First-principles data

crystal	space group	system	functional	remark	result	experiment
α-CsI3Pb	-	-	r2SCAN meta-GGA	-	density 4.679 g/cc; mean nearest-neighbour distance 3.437 Å; lattice constant a 6.348 Å; I-site bond length averaged over the 2 nearest neighbours 3.174 Å	a = 6.289 Å (cubic perovskite)
tetragonal Co2CuMo	P4/mmm, no. 123	-	DFT (PBEsol)	-	density 9.986 g/cc; mean nearest-neighbour distance 2.503 Å; lattice constant a 3.698 Å; c 3.373 Å; Mo-site bond length averaged over the 12 nearest neighbours 2.540 Å	-
BaSrHg10	P6/mmm	-	DFT (PBEsol)	-	density 11.64 g/cc; mean nearest-neighbour distance 3.094 Å; lattice constant a 5.932 Å; c 10.44 Å; average distance from the Hg site to its first coordination shell 3.070 Å	-
Sn3C2Ge	P3m1	-	rev-vdW-DF2	-	density 6.258 g/cc; mean nearest-neighbour distance 2.282 Å; lattice constant a 3.778 Å; c 19.44 Å; average distance from the Sn site to its first coordination shell 2.264 Å	-
hexagonal INbP	P-6m2, no. 187	-	PBE+D3(BJ)	-	density 6.377 g/cc; mean nearest-neighbour distance 2.664 Å; lattice constant a 3.478 Å; c 12.47 Å; I-site bond length averaged over the 3 nearest neighbours 2.820 Å	-
rhombohedral Al2BaHfO6	R32, no. 155	-	DFT (PBEsol)	-	density 7.161 g/cc; mean nearest-neighbour distance 1.994 Å; lattice constant a 5.342 Å; c 13.11 Å; Hf-site bond length averaged over the 3 nearest neighbours 2.053 Å	-
beta′-AgZn	Pm-3m, no. 221	-	DFT (PBEsol)	-	density 9.517 g/cc; mean nearest-neighbour distance 2.698 Å; lattice constant a 3.115 Å; Zn-site bond length averaged over the 8 nearest neighbours 2.698 Å	a = 3.162 Å (CsCl type (B2))
trigonal CHf2N2V	P-3m1, no. 164	-	r2SCAN meta-GGA	doubtful	density 11.39 g/cc; mean nearest-neighbour distance 2.199 Å; lattice constant a 3.163 Å; c 7.542 Å; V-site bond length averaged over the 6 nearest neighbours 2.158 Å	-
L12 Ni3Pt	Pm-3m	+1.5% biaxial strain in the (001) plane	DFT (PBE)	-	density 12.48 g/cc; mean nearest-neighbour distance 2.581 Å; shortest Ni–neighbor distance in the first coordination shell 2.581 Å; maximum distance from Ni to its first-shell neighbors 2.623 Å; strain perpendicular to the (001) plane -1.730 %	-
hexagonal AsGa	P63/mmc, no. 194	-	DFT (PBEsol)	-	density 6.328 g/cc; mean nearest-neighbour distance 2.669 Å; lattice constant a 3.710 Å; c 6.368 Å; smallest separation between any gallium atom and another atom 2.669 Å	AsGa (zincblende, F-43m): density 5.32 g/cm³ (300 K)
monoclinic Al5GaNP5	Cm, no. 8	-	DFT (PBE)	-	density 2.741 g/cc; mean nearest-neighbour distance 2.233 Å; lattice constant a 16.32 Å; b 3.760 Å; c 7.583 Å; cell angle beta (conventional cell) 103.5 °	-
cubic Ba2O6PbTi	Fm-3m, no. 225	-	DFT (PBE)	-	density 7.144 g/cc; mean nearest-neighbour distance 2.198 Å; lattice constant a 8.348 Å; Pb-site bond length averaged over the 6 nearest neighbours 2.190 Å	-
rhombohedral FeO6RuSc2	R3, no. 146	-	DFT (PBEsol)	-	density 5.276 g/cc; mean nearest-neighbour distance 1.999 Å; lattice constant a 5.161 Å; c 14.03 Å; Sc-site bond length averaged over the 6 nearest neighbours 2.113 Å	-
tetragonal AlLa2O6V	P4/mmm, no. 123	-	DFT (PBE)	-	density 6.490 g/cc; mean nearest-neighbour distance 2.070 Å; lattice constant a 3.858 Å; c 7.765 Å; V-site bond length averaged over the 6 nearest neighbours 1.955 Å	-
cubic AlMo6Pt	Pm-3, no. 200	-1% [001] uniaxial strain	DFT (PBEsol)	-	density 11.03 g/cc; mean nearest-neighbour distance 2.505 Å; shortest Mo–neighbor distance in the first coordination shell 2.404 Å; maximum distance from Mo to its first-shell neighbors 3.028 Å; average strain perpendicular to the loading direction 0.221 %	-
Ge3Sn	Cmmm	-	DFT (PBEsol)	-	density 6.611 g/cc; mean nearest-neighbour distance 2.669 Å; lattice constant a 5.521 Å; b 8.109 Å; c 3.777 Å; Ge-site bond length averaged over the 7 nearest neighbours 2.883 Å	-
cubic perovskite CaSnO3	Pm-3m	-	DFT (PBEsol)	-	density 5.259 g/cc; mean nearest-neighbour distance 2.180 Å; lattice constant a 4.027 Å; Ca-site bond length averaged over the 12 nearest neighbours 2.847 Å	a = 3.8 Å (diffraction); CaSnO3 (perovskite type, Pnma): density 5.572 g/cm³ (X-ray cell volume)
zinc-blende InP	-	biaxially strained by -1% in the (001) plane	DFT (PBEsol)	-	density 4.832 g/cc; mean nearest-neighbour distance 2.534 Å; shortest P–neighbor distance in the first coordination shell 2.534 Å; maximum distance from P to its first-shell neighbors 2.534 Å; strain perpendicular to the (001) plane 1.111 %	unstrained InP (F-43m): density 4.79 g/cm³ (theoretical density)
hexagonal CaHgSe3Sn	P-6, no. 174	-	DFT (PBE)	-	density 4.718 g/cc; mean nearest-neighbour distance 2.784 Å; lattice constant a 7.402 Å; c 4.423 Å; Sn-site bond length averaged over the 3 nearest neighbours 2.505 Å	-
cubic GeMn2O4	Fd-3m, no. 227	-	DFT (PBE)	not the ground state	density 5.092 g/cc; mean nearest-neighbour distance 1.925 Å; lattice constant a 8.632 Å; Mn-site bond length averaged over the 6 nearest neighbours 2.186 Å	GeMn2O4 (δ, Sr2PbO4 type, Pbam): density 5.676 g/cm³ (X-ray density, quenched from high pressure, X-ray diffraction)
hexagonal AuBr	P63mc, no. 186	-	PBE+D3(BJ)	doubtful	density 8.333 g/cc; mean nearest-neighbour distance 2.491 Å; smallest separation between any gold atom and another atom 2.491 Å	AuBr (phase not stated): density 7.9 g/cm³
trigonal ordered ZrS1.5Se0.5	P3m1, no. 156	-	PBE+D3(BJ)	-	density 4.410 g/cc; mean nearest-neighbour distance 2.577 Å; lattice constant a 3.661 Å; Zr-site bond length averaged over the 6 nearest neighbours 2.589 Å	-
MoFe6Co	P-6m2	-	DFT (PBEsol)	-	density 9.650 g/cc; mean nearest-neighbour distance 2.402 Å; lattice constant a 4.979 Å; c 3.926 Å; Fe-site bond length averaged over the 12 nearest neighbours 2.460 Å	-
tetragonal CuNiRu	I4mm, no. 107	-	DFT (PBEsol)	-	density 10.47 g/cc; mean nearest-neighbour distance 2.512 Å; lattice constant a 2.552 Å; c 10.88 Å; Ru-site bond length averaged over the 12 nearest neighbours 2.569 Å	-